Simulation summary

Experimentally, Sr2ZnWO6 (Fm-3m) has a volume of 12.59 Å³/atom (diffraction). We ran MACE-MPA-0 (machine-learned potential) on cubic double perovskite strontium zinc tungstate and found that its average volume per atom is 13.1 Å³ per atom.

As measured, GeSb2Te4 (R-3m) has a formation enthalpy of -79.14 kJ/mol, or -0.1172 eV/atom (layered tetradymite-like, 298 K, silver-saturated, extrapolated from 455-505 K, EMF of galvanic cells). We ran GGA-PBE on hexagonal GST-124 and found that its ΔEf is 0.01 eV/atom.

We ran GGA-PBEsol on a (11-20)-oriented Nb₂CP MAX phase surface (8.2 Å film) and found that its specific surface energy is 2.79 J m⁻².

As measured, GaN (P63mc) has an ionisation energy of 7.5 eV (p-type; sum of electron affinity and band gap). When a (1 1 0)-oriented zinc-blende gallium mononitride surface [F-43m] (4.9 Å film) is calculated with GGA-PBE, the ionization energy is 5.57 eV.

We ran r²SCAN on a neutral titanium-on-germanium antisite (Ti_Ge) (site 3 of 3) in Ge3 Si5 Ti4 [C2] (36-atom cell) and found that its mean radial displacement of the defect's first coordination shell (positive outward) is 0.017 Å and its maximum atomic displacement in the host lattice is 0.162 Å.

When chlorine replacing selenium (Cl_Se) (site 4 of 4) in Nb1 Se4 W1 [P-3m1] (1 in 24) is calculated with PET-MAD-S 1.6 (machine-learned potential) (remark: doubtful: it includes the strain energy of another functional's geometry), the energy of substitution is -1.04 eV.

When a (110)-oriented film of radium (Ra) (about 11 Å thick, with Hf for the outermost Ra) is calculated with GGA-PBEsol, the mean nearest-neighbour (NN) spacing is 2.951 Å, the thickness between the outermost atoms is 3.032 Å and the dNN between a substituted site and the rest of the film is 2.951 Å.

Experiment gives Cs3Sb2Br9 (P-3m1) a volume of 37.80 Å³/atom (diffraction). When trigonal caesium antimony bromide is calculated with SevenNet-l3i5 (machine-learned potential), the average volume per atom is 41.0 Å³ per atom.

We ran PBEsol+D3 on a (1 1 0)-oriented chalcopyrite copper thiogallate surface (5.6 Å film) and found that its ionization energy is 5.60 eV.

When a (1 1 0)-oriented 3C-carborundum surface [F-43m] (7.7 Å film, hydrogen-capped) is calculated with DFT-LDA, the excess energy per unit surface area vs. the bulk and free H₂ molecules is -0.175 J m⁻².

We ran DFT-LDA on Si2 V1 Zr1 [Pmn2₁] and found that its ΔEf is -0.69 eV/atom.

When sulfur replacing chlorine (S_Cl) in rubidium chloride (RbCl) [R-3m] (under +1% of biaxial strain in the (111) plane, 1 in 16) is calculated with GGA-PBE, the cell parameter a is 5.713 Å, the length of lattice vector c is 6.879 Å, the average distance from the dopant site to its 8 nearest neighbors is 3.504 Å and the per-atom volume change ΔV/V0 is 0.314 %.

When an ultrathin sheet of O2 Pt1 Zn1 [P4/nmm] (1 layer) is calculated with HSE06@PBE, the theoretical smallest valence-to-conduction band gap at the same k-point is 2.760 eV.

When a (1 0 0)-oriented As1 In3 P1 Sb1 surface [Imm2] (10.9 Å film) is calculated with GGA-PBEsol, the electron affinity χ is 4.17 eV.

We ran GGA-PBE on Al2 In1 N5 Sc2 [Cm] and found that its ΔEf is -1.05 eV/atom.

When a (1 0 1)-oriented defect stannite zinc indium selenide surface (10.5 Å film) is calculated with PBE+D3(BJ), the electron affinity χ is 4.71 eV.

We ran r²SCAN on Hf3 O8 Zr1 [P2/m] and found that its cell parameter a is 4.830 Å, its cell parameter along the b axis is 3.219 Å and its length of lattice vector c is 9.661 Å.

When a (11-20)-oriented Fe1 Mn1 Ni1 surface [P3m1] (3.7 Å film) is calculated with GGA-PBE (remark: doubtful: it includes the strain energy of another functional's geometry), the specific surface energy is 2.80 J m⁻².

When a (0001)-oriented film of tellurium (Te) (about 12 Å thick, with S for the outermost Te) is calculated with GGA-PBEsol, the mean nearest-neighbour (NN) spacing is 2.867 Å, the thickness between the outermost atoms is 8.662 Å and the dNN between a substituted site and the rest of the film is 2.775 Å.

We ran DFT-LDA on a (0 1 0)-oriented C1 N2 Nb1 Ta2 surface [Amm2] (13.8 Å film) and found that its density of states N(E) averaged over approximately EF ± 0.2 eV is 0.410 states/eV per atom.

We ran PBE+D3(BJ) on germanium replacing gallium (Ge_Ga) (site 2 of 2) in Ga1 In3 Se3 Te1 [P3m1] (16.7% Ge) (remark: doubtful) and found that its total magnetic moment per cell is 0.251 μ_B and its largest local magnetic moment (spin contribution) is 0.041 μ_B.

When a (1 1 0)-oriented Mo1 Si4 W1 surface [P4/mmm] (4.5 Å film) is calculated with optB88-vdW (remark: doubtful: it includes the strain energy of another functional's geometry), the specific surface energy is 2.23 J m⁻².

When a neutral Se vacancy (site 4 of 4) in WMo3S4Se4 [Pm] (24-atom cell) is calculated with PBE+D3(BJ), the mean radial displacement of the defect's first coordination shell (positive outward) is -0.053 Å and the maximum atomic displacement in the host lattice is 0.067 Å.

We ran DFT-LDA on P1 Ru1 Sc1 [P-62m] and found that its average volume per atom is 14.4 Å³ per atom.

We ran HSE on lead replacing aluminum (Pb_Al) in zinc aluminate (ZnAl₂O₄) [I4₁/amd] (1 in 8) (remark: doubtful) and found that its total magnetic moment per cell is 0.000 μ_B and its largest local magnetic moment (spin contribution) is 0.000 μ_B.

We ran HSE on an ultrathin sheet of chromic bromide (CrBr₃) [R-3] (2 layers) and found that its electron affinity χ is 4.51 eV.

When a (0 1 0)-oriented Ag1 Hf1 Rb1 Te3 surface [P2₁/m] (6.3 Å film) is calculated with GGA-PBEsol, the theoretical VBM–CBM gap is 0.00 eV.

When Se3 Sn2 Te1 [C2/m] is calculated with PBE+D3(BJ), the average volume per atom is 26.9 Å³ per atom.

When Sc3GaN4 [I4/mmm] is calculated with GGA-PBE, the average volume per atom is 11.1 Å³ per atom.

When a (11-20)-oriented N2 Ta1 W1 surface [P-6m2] (8.7 Å film) is calculated with GGA-PBE, the density of states N(E) averaged over approximately EF ± 0.2 eV is 0.359 states/eV per atom.

When Ge substituting for In in InBP2 [R3m] (1 in 7) is calculated with GGA-PBEsol, the cell parameter a is 3.595 Å, the length of lattice vector c is 18.77 Å, the average distance from the dopant site to its 4 nearest neighbors is 2.335 Å and the per-atom volume change ΔV/V0 is -2.039 %.

We ran DFT-LDA on a (11-20)-oriented Al1 As1 Ga2 Sb2 surface [P3m1] (8.5 Å film) and found that its electron affinity χ is 4.22 eV.